compound; symmetry; functional; remark; theoretical band-gap energy [eV]; experiment
F6NiTl; P-1; hybrid DFT (HSE06); -; 2.78; -
FrVP2S7; C2; hybrid DFT (HSE06); -; 2.43; -
Ba2O6RhRu; C2/m; DFT (r2SCAN); -; 0.35; -
InMg2NbO6; R3; hybrid DFT (HSE06); -; 4.88; -
Cl4CoCsNa; P21/m; hybrid DFT (HSE06); -; 4.71; -
Pu3As2O2; C2/m; hybrid DFT (HSE06); -; 0.00; -
AsBi2SeSr6; P21/c; r2SCAN+rVV10; -; 0.00; -
NH4NiGa2(PO4)3·2H2O; C2/c; hybrid DFT (HSE06); -; 5.95; -
F11Mn6O; C2; r2SCAN+U; -; 0.26; -
Ca2MnO3; P-3m1; hybrid DFT (HSE06); -; 4.30; -
O2Pb; C2/m; hybrid DFT (HSE06); -; 0.75; O2Pb (β, P42/mnm): optical gap = 1.7 eV
GdLi4O6Sb; C2; DFT (r2SCAN); -; 3.73; -
Rb3Mg2SnCl9; P-3m1; hybrid DFT (HSE06); -; 4.03; -
tetragonal Na3PS4; -; hybrid DFT (HSE06); -; 3.38; band gap = 4.05 eV (powder, UV-vis diffuse reflectance)
NiO6PbSi2; C2/c; hybrid DFT (HSE06); -; 4.88; -
SSe2Zr2; C2/m; hybrid DFT (HSE06); -; 0.00; -
F6Ni2Pd; P42/mnm; hybrid DFT (HSE06); -; 3.88; -
MgCr2V2S8; Imm2; hybrid DFT (HSE06); -; 0.75; -
AgS4Sc6; Cmcm; hybrid DFT (HSE06); -; 0.00; -
Nd2NiO4; I4/mmm; hybrid DFT (HSE06); 4f levels left out; 2.41; -
Bi2Ca2Pd; C2/m; r2SCAN+rVV10; -; 0.00; -
Cl4I2Rb2Th; I4/mmm; hybrid DFT (HSE06); -; 5.04; -
AmCl6Na3; R3; r2SCAN+rVV10; -; 0.71; -
C24H40O2; P-1; hybrid DFT (HSE06); -; 5.42; -
Se4SiSr2; Ama2; hybrid DFT (HSE06); -; 3.43; -
BiCa2Rh2; C2/c; DFT (r2SCAN); -; 0.00; -
BiCeLiS4; Imma; hybrid DFT (HSE06); -; 1.63; -
Ho3NbO7; P-1; DFT (r2SCAN); 4f levels left out; 3.38; -
F6ScW; R-3; r2SCAN+U; -; 3.85; -
LaNdS2F2; P4mm; hybrid DFT (HSE06); 4f levels left out; 2.28; -
(NH4)2VO(P2O7); P4bm; r2SCAN+U+rVV10; -; 2.63; -
fluorite AmO2; -; hybrid DFT (HSE06); -; 0.72; -